Simulation summary

formula  symmetry  case  functional  remark  result  measured
PdAuSn₂ (112̄0)  P3̄m1  film 8.3 angstroms in thickness  DFT-PBEsol  doubtful  density of electronic states g(E) within roughly 0.2 eV on either side of the Fermi level 0.529 states/eV per atom  -
Mg₄PBr₅ (101̄0)  P6̄2m  film 6.8 angstroms in thickness  revPBE+D3(BJ)  -  ionization energy 6.00 eV  -
wurtzite magnesium telluride  -  -  HSE06+D3(BJ)  -  computed band gap 3.28 eV  band gap 3.49 eV (β, wurtzite, direct)
Rb₂PtC₂  P3̄m1  -  DFT-PBE  doubtful  total (electronic + ionic) dielectric constant 12.6  -
In₂NAs  Pmc2₁  -  DFT-PBE  -  density of electronic states g(E) within roughly 0.4 eV on either side of the Fermi level 0.076 states/eV per atom  -
ordered Ba₀.₅Sr₀.₅TiO₃  Fm3̄m  -  DFT-r2SCAN  -  average volume per atom 12.3 Å3/atom  -
SnO (stannous oxide)  Pmn2₁  2D sheet, 2 layers thick  DFT (LDA)  -  computed band gap 2.06 eV  SnO (P4/nmm): optical gap 4.2 eV (nanostructure, 1 layer, electron energy-loss onset)
HfNbAl₆ (010)  C2/m  film 9.7 angstroms in thickness  DFT-PBE  -  density of electronic states g(E) within roughly 0.2 eV on either side of the Fermi level 0.520 states/eV per atom  -